DFT results

PBE+D3(BJ) gives BiTaI (P3m1) a crystal density of 10.79 g/cm3, a mean NN distance of 2.889 Å, a lattice parameter a of 3.412 Å, a c of 7.891 Å and a ⟨dNN⟩ (Bi site, 3-fold coordination) of 3.038 Å.
PBEsol predicts that Zn2SnMgO4 (Pm) has a volume of 13.4 A^3/atom.
r2SCAN gives HfZn2SiO6 (R3) (remark: doubtful: it includes the strain energy of another functional's geometry) a ΔEf of -2.54 eV per atom.
LDA predicts that Cd2Sb2O7 (Fd-3m) (remark: doubtful: it includes the strain energy of another functional's geometry) has a ΔEf of -1.67 eV per atom.
PBE+U predicts that AgMnFeF6 (P321) has a net magnetization of 0.00 Bohr magnetons per atom.
vdW-DF2 predicts that In4GaP3Sb2 (R3m) has a ΔEf of -0.12 eV per atom.
Experimentally, unstrained PbCsCl3 (Pm-3m) has a C44 of 5.04 GPa (by ultrasound). Experimentally, unstrained PbCsCl3 (cubic perovskite, Pm-3m) has a shear modulus of 5.67 GPa (323 K, Hill average of single-crystal constants, pulse ultrasonic elastic constants). PBE+D3 gives PbCsCl3 (Pm-3m) (on the lattice of CsHgCl3) a Hill shear modulus of 15.79 GPa, a Young's modulus (Voigt–Reuss–Hill average) of 43.11 GPa, an elastic stiffness c11 of 118.4 GPa, an elastic stiffness c12 of 20.49 GPa and an elastic stiffness c44 of 5.58 GPa.
PBEsol predicts that Al5PAs2Sb2 (R3m) has a calculated lowest direct bandgap of 0.543 eV.
In the lab, W (Im-3m) shows a volume of 15.85 Å³/atom (298 K, diffraction). WC predicts that W (Fm-3m) has a volume of 16.1 A^3/atom.
PBEsol predicts that Al2AsSb (R3m) (+3.6% shear strain between [0001] and [1-100]) (remark: without LO-TO splitting) has a highest phonon wavenumber at q = 0 (without LO–TO splitting) of 355 cm⁻¹.
AM05 predicts that Al3PSb2 (P3m1) has a calculated energy band gap of 0.38 eV.
r2SCAN gives AuLiF6 (R-3) a lowest Γ-point phonon frequency excluding acoustic modes (imaginary reported as negative) of 125.7 cm⁻¹.
SevenNet-l3i5 (machine-learned potential) gives Ni5Pt4Fe2Mn (Pmm2) (+2% biaxial strain in the (100) plane, other dimensions held) a ΔE vs. the undeformed cell of 10.37 meV/atom and an average of the two in-plane principal stresses (tension taken as positive) of 6.421 GPa.
PET-MAD-S 1.6 (machine-learned potential) predicts that SnGe3Si12 (Cm) (+1.6% biaxial strain in the (100) plane) has a ΔE vs. the undeformed cell of 5.057 meV/atom and an average of the two in-plane principal stresses (tension taken as positive) of 2.349 GPa.
MEAM (force field) gives Si5C3 (Pm) (-1% uniaxial strain along [100]) a volume of 12.5 A^3/atom.
When MgCNi3 (Pm-3m) is measured, a = 3.812 Å (cubic anti-perovskite). PBEsol gives antiperovskite MgCNi3 a lattice parameter a of 3.774 Å, a crystal density of 6.562 g/cm3 and a mean NN distance of 2.043 Å.
PBE gives Pt4CoFe3 (C2/m) (+1% uniaxial strain along [001]) a lattice parameter a of 9.274 Å, a unit-cell edge length b of 5.423 Å, a c of 4.685 Å, a crystal density of 14.97 g/cm3, a mean NN distance of 2.677 Å and a d_min(Pt–first shell) of 2.668 Å.
rev-vdW-DF2 predicts that ScBN2 (P3m1) has a crystal density of 3.753 g/cm3, a mean NN distance of 1.820 Å, a lattice parameter a of 2.937 Å, a c of 9.926 Å and an average Sc-site bond length (first coordination sphere) of 1.998 Å.
MACE-MPA-0 (machine-learned potential) gives Li12Au4SO11 (Amm2) a volume of 11.7 A^3/atom.
rev-vdW-DF2 predicts that SrBr2 (P4_2/mnm) (remark: without LO-TO splitting) has a highest phonon wavenumber at q = 0 (without LO–TO splitting) of 148 cm⁻¹.
GFN1-xTB (tight binding) predicts that SnSi5C6 (P3m1) (-3.6% biaxial strain in the (10-10) plane) has a calculated energy band gap of 1.73 eV.
GFN1-xTB (tight binding) gives Ga5Al2PAs6 (R3m) a volume of 23.1 A^3/atom.
PET-MAD-S 1.6 (machine-learned potential) gives Pb4S3Se (R-3m) (-2.4% uniaxial strain along [0001], other dimensions held) a lowest Γ-point phonon frequency excluding acoustic modes (imaginary reported as negative) of 36.97 cm⁻¹.
SCAN gives GaAl2BP4 (Cm) a calculated lowest direct bandgap of 1.063 eV.
Experiment gives Zn3CdO4 (alloy, P63mc) a band gap of 2.46 eV (film, near-band-edge luminescence). WC gives Zn3CdO4 (P3m1) (+1.5% biaxial strain in the (0001) plane) a calculated energy band gap of 0.15 eV.
PBEsol gives W3MoSi8 (C2/m) a d_min(Mo–first shell) of 2.603 Å and a longest Mo bond length in the first coordination shell of 2.615 Å.
PBE gives SnGe2Si2 (R3m) (at 4 GPa) a volume of 23.4 A^3/atom.
PBE gives Y2Sc3N5 (R-3m) (-3% biaxial strain in the (0001) plane) a volume of 12.2 A^3/atom.
PBE+D3(BJ) gives Cs3BrI2 (C2/m) a ΔEf of -1.92 eV per atom.
PBE predicts that HfSrO3 (Cmcm) (+0.5% uniaxial strain along [100]) (remark: doubtful) has a harmonic average of the effective mass of holes over crystal directions of 1.826 m₀.
PBE predicts that TlNaF4 (R-3m) (remark: without LO-TO splitting) has a highest phonon wavenumber at q = 0 (without LO–TO splitting) of 415 cm⁻¹.
r2SCAN gives AgIr3Ni2 (P3m1) (on the lattice of RuIr3Ni2) a density of states N(E) averaged over approximately EF ± 0.2 eV of 0.847 states/eV per atom, a spin polarization near the Fermi level of -10.77 % and a highest spin magnetic moment among all atomic sites of 0.917 μ_B.